Calculations on PbGeSe2 (P-6m2, hexagonal) with rVV10 yield a ΔH_f of -0.19 eV atom⁻¹.
With SevenNet-0 (machine-learned potential), we obtain for Ba3Zr2HfO9 (barium zirconium hafnium oxide) (P4/mmm, tetragonal) (remark: without LO-TO splitting) a highest Γ-point phonon frequency of 718 cm^-1.
Calculations on NaLiTa2O6 (R3) with PET-OMAD-S (machine-learned potential) yield an average volume per atom of 11.3 Å³/atom.
With r2SCAN+D3(BJ), we obtain for CdZn2Se3 (cadmium zinc selenide) (P3m1, trigonal) an incompressibility of 62 GPa.
Calculations on YTiSO6 (P312) (on the lattice of LaTiSO6) with PBE yield an average nearest-neighbor distance of 1.904 Å and an Y-site bond length averaged over the 6 nearest neighbours of 2.400 Å.
Calculations on Nb4AlTe8 (niobium aluminum telluride) (F-43m, cubic) (+3% (111) biaxial strain) with PBE yield a calculated band gap E_g of 0.00 eV.
With PBE, we obtain for Al5NP4 (Imm2, orthorhombic) (+1.6% uniaxial strain parallel to [010]) a unit-cell edge length a of 3.731 Å, a unit-cell edge length b of 19.16 Å, a cell length c of 5.167 Å, a mass density of 2.452 g/cm3, an average nearest-neighbor distance of 2.200 Å and a d_min(N–first shell) of 1.938 Å.
Calculations on W2MoO9 (tungsten molybdenum oxide) (Cmmm, orthorhombic) (+1% (001) biaxial strain) with PBE (remark: doubtful: the gap is so narrow that the bands may be inverted) yield a hole conductivity effective mass (directional harmonic mean) of 1.925 m₀.
With PBE, we obtain for SnSi2O6 (C222, orthorhombic) an average volume per atom of 16.7 Å³/atom.
Calculations on ScSbSe2Te (R3m) (+1.5% uniaxial strain along [1-100]) with r2SCAN+rVV10 yield an effective mass of electrons of 0.71 m₀.
Calculations on PtFe3Mn4O12 (platinum iron manganese oxide) (P-1, triclinic) with PBE+U yield a unit-cell edge length a of 6.512 Å, a unit-cell edge length b of 6.512 Å and a cell length c of 6.514 Å.
With PBEsol, we obtain for EuGaO3 (europium gallium oxide) (C2/m, monoclinic) (+0.8% uniaxial strain parallel to [100]) a magnetic moment of 1.20 μ_B/atom.
With PBE, we obtain for AgCuIn2Se4 (silver copper indium selenide) (Fmm2, orthorhombic) an energy relative to the ordered I-4 structure of 1.780 meV per atom.
Calculations on SrSnO3 (strontium tin oxide) (Imma, orthorhombic) (+1.5% (001) biaxial strain) with PBE+D3(BJ) yield an average volume per atom of 14.1 Å³/atom. As measured, unstrained SrSnO3 (Pnma) has a volume of 13.07 Å³/atom (diffraction).
With PBE+U, we obtain for Co2Na2Ge2O7 (Ama2, orthorhombic) an average volume per atom of 13.9 Å³/atom.
Calculations on Bi2O2Se (I4/mmm, tetragonal) (-0.8% uniaxial strain parallel to [001]) with PBE+D3(BJ) yield a lowest zone-center optical phonon frequency (negative if imaginary) of 54.96 cm^-1.
Calculations on IrSe2 (P-3m1) (+1.2% biaxial strain in the (0001) plane) with PBE+D3(BJ) yield a relative change in the (0001) interplanar spacing of -0.967 %.
Calculations on GeSi3C3Sn (P3m1, trigonal) (P = 3 GPa) with r²SCAN yield a mean density of states in a window of roughly ±0.2 eV centred on E_F of 0.127 states/eV per atom.
Calculations on the Ti-Ta-Ru compound TiTaRu2 (P4/mmm, tetragonal) with PBEsol yield an average volume per atom of 14.8 Å³/atom.
With HSE06@PBE, we obtain for Sn2InTaO6 (tin indium tantalum oxide) (P4/mmm, tetragonal) a calculated band gap E_g of 2.73 eV.
Calculations on AuInTe2 (gold indium telluride) (P-6m2, hexagonal) (P = 0.5 GPa) with LDA yield an average volume per atom of 32.3 Å³/atom.
Calculations on ScAgF4 (scandium silver fluoride) (R-3m, rhombohedral) with optB88-vdW yield an average volume per atom of 13.3 Å³/atom.
With PBEsol, we obtain for SiC (P3m1, trigonal) (+1.12% [0001]/[1-100] shear strain) a static k value of 10.5. Experiment gives unstrained SiC (4H, P63mc) a static permittivity of 10.1 (298 K).
With PW91, we obtain for ζ-Mn2N (uniaxial ε_[001] = +2.4%, ε_⊥ = 0) a mean density of states in a window of roughly ±0.4 eV centred on E_F of 0.852 states/eV per atom, a spin polarization around the Fermi energy of 3.87 % and a highest spin magnetic moment among all atomic sites of 2.039 μB. In experiments on unstrained Mn2N (orthorhombic, Pbcn), the ordered moment is 1.6 μB (for Mn, 120 K).